When RbGaSi2Te6 (P1) is calculated with r2SCAN+rVV10, the volume is 34.0 Å³/atom. We ran r2SCAN on TlMnF3 (Pm-3m) and found that its energy of formation is -2.54 eV/atom. As measured, ZnV2O6 (C2/m) has a band gap of 2.09 eV (powder, diffuse reflectance). When ZnV2O6 (R3) is calculated with r2SCAN+rVV10, the theoretical band gap is 2.39 eV. We ran r2SCAN on CaCu2Te2 (P-3m1) and found that its energy of formation is -0.73 eV/atom. When Tl2CdTe2 (Cmc21) is calculated with r2SCAN+rVV10, the density is 7.32 g/cm³, the energy above competing phases is 36 meV/atom and the cohesive energy is 2.58 eV/atom. We ran r2SCAN on CsTh2S3 (P-3m1) and found that its energy of formation is -2.01 eV/atom. When Ra2AuHg (Fm-3m) is calculated with r2SCAN, the density is 9.58 g/cm³, the energy above competing phases is 63 meV/atom, the cohesive energy is 2.25 eV/atom and the states at Fermi level is 0.95 per eV per atom. Measurements on NH4BF4 (phase not stated) find a density of 1.871 g/cm³ (288 K, orthorhombic). We ran r2SCAN+rVV10 on NH4BF4 (P-4) and found that its density is 1.78 g/cm³, its energy above competing phases is 34 meV/atom and its cohesive energy is 4.28 eV/atom. As measured, TaC (Fm-3m) has a resistivity of 25 μΩ cm (295 K, handbook value). We ran PBEsol on TaC (P63/mmc) and found that its phonon-limited resistivity at 300 K is 22.5 μΩ cm. We ran PBEsol, Reuss's bound at 300 K on HoP (Fm-3m) and found that its Reuss bulk modulus at 300 K by PBEsol is 92 GPa. We ran r2SCAN on RbZn4SbP2 (R-3m) and found that its theoretical band gap is 0.00 eV. When LiN2 (P63/mmc) is calculated with r2SCAN, the volume is 9.7 Å³/atom. We ran G₀W₀@r2SCAN (with r2SCAN's spin-orbit coupling added) on Ga2IBr (Amm2) and found that its theoretical least direct gap by G0W0 with spin-orbit coupling is 1.56 eV and its theoretical excess of the least direct gap over the band gap by G0W0 with spin-orbit coupling is 0.00 eV. We ran r2SCANh on TlFeS2 (P42/mmc) and found that its band gap by r2SCANh is 1.52 eV and its excess of the least direct gap over the band gap by r2SCANh is 0.20 eV. We ran r2SCAN on Mg5ScAl7Si5N18 (P1) and found that its net moment is 0.00 μB/atom. We ran r2SCAN on LiTlGe (F-43m) and found that its width of the hyperbolic range of photon energy is 0.00 eV, its chroma C* is 3, its lightness L* is 73, its redness a* is 1, its yellowness b* is -3 and its least plasma energy over polarisations is 2.83 eV.